We ran DFT-r2SCAN on ZnCr₂Se₄ [Fd3̄m] and found that its formation enthalpy is -0.87 eV/atom.
When AlB2-type NbB₂ [P6/mmm] is calculated with vdW-DF3-opt2, the cell volume per atom is 9.2 Å³/atom.
We ran DFT (LDA) on ErPt₂ [Fd3̄m] and found that its formation enthalpy is -1.15 eV/atom. When it is measured, the formation enthalpy is -323.3 kJ/mol (powder, direct synthesis calorimetry).
When pseudowollastonite-type SrSiO₃ is calculated with PET-MAD (a learned potential that was trained on r²SCAN), at its own relaxed structure and not DFT's, the cell volume per atom is 15.0 Å³/atom. In the lab, SrSiO3 (C2/c) shows a volume of 14.92 Å³/atom (293 K, diffraction).
When CuP₂ [P2₁/c] is calculated with r²SCAN-L, the cell volume per atom is 16.2 Å³/atom. In the lab, it shows a volume of 16.14 Å³/atom (diffraction).
We ran r²SCAN+rVV10 on K₂O₂ [Cmce] and found that its cohesive energy is 3.11 eV/atom.
We ran rVV10 on W₅B₂₁ [P6₃/m] and found that its B0 is 279 GPa.
We ran DFT-r2SCAN on ferroelectric LiTaO₃ [R3c] and found that its a-axis length is 5.137 Å and its c-axis length is 13.801 Å. Measurements on it find a = 5.154, c = 13.784 Å (rhombohedral R3c).
When cadmoselite (CdSe) is calculated with B3LYP (remark: without LO-TO splitting), the highest Γ-point phonon frequency is 174 cm^-1.
When KTiO(AsO4) [Pna21] is calculated with r²SCANh, the formation enthalpy is -2.37 eV/atom.
We ran PBE0 on wakefieldite (YVO₄) (remark: without LO-TO splitting) and found that its highest Γ-point phonon frequency is 940 cm^-1. Experiment gives it a highest zone-centre phonon of 892 cm⁻¹ (Raman scattering).
When alpha-GaN is calculated with DFT-HSE06, the formation enthalpy is -0.56 eV/atom. In the lab, it shows a formation enthalpy of -37.7 kcal/mol (standard heat of formation extracted from N2 equilibrium pressure curve, equilibrium N2 pressure).
We ran r²SCAN+rVV10 on UB2 [P6/mmm] and found that its net spin moment is 0.39 μB/atom.
When KAg₂SbS₄ [I4̄2m] is calculated with DFT-PBE, the cell volume per atom is 26.6 Å³/atom. In experiments on it, the volume is 25.01 Å³/atom (diffraction).
We ran DFT-PBEsol on L12 YPd3 [Pm-3m] and found that its formation enthalpy is -0.86 eV/atom. Experiment gives it a formation enthalpy of -316 kJ/mol, or -0.819 eV per atom (give or take 0.067, by direct synthesis calorimetry).
We ran r²SCAN-L on CoB [Pnma] and found that its net spin moment is 0.00 μB/atom.
We ran r²SCAN0 on Be [P6₃/mmc] (remark: without LO-TO splitting) and found that its highest Γ-point phonon frequency is 727 cm^-1.
We ran vdW-DF-cx on antiferroelectric orthorhombic PbHfO₃ and found that its B0 is 140 GPa. In experiments on it, the bulk modulus is 142 GPa (orthorhombic perovskite).
We ran r²SCAN0 on Nd2Zr2O7 [Fd-3m] and found that its cell volume per atom is 13.8 Å³/atom. As measured, it has a volume of 13.86 Å³/atom (diffraction).
We ran r²SCAN0 on scheelite-type NaIO₄ and found that its electronic contribution to the dielectric constant is 2.73.
We ran AM05 on tetragonal Mo₅Si₃ [I4/mcm] and found that its formation enthalpy is -0.49 eV/atom. In the lab, Mo5Si3 (I4/mcm) shows a formation enthalpy of -67 kcal/mol, or -0.363 eV/atom (T1 tetragonal).
We ran DFT (LDA) on KTP-type RbTiO(PO₄) and found that its formation enthalpy is -2.95 eV/atom.
We ran HSEsol on TmNi₂B₂C [I4/mmm] and found that its cell volume per atom is 10.2 Å³/atom.
When orthorhombic CaZrO3 [Pnma] is calculated with r²SCAN0, the isotropic shear modulus is 99.6 GPa, the isotropic Young's modulus is 251 GPa, the polycrystalline Poisson's ratio ν is 0.258, the single-crystal elastic constant C11 is 328 GPa, the single-crystal elastic constant C12 is 95.7 GPa and the single-crystal elastic constant C13 is 124 GPa. When it is measured, the Young's modulus is 180 GPa (ceramic).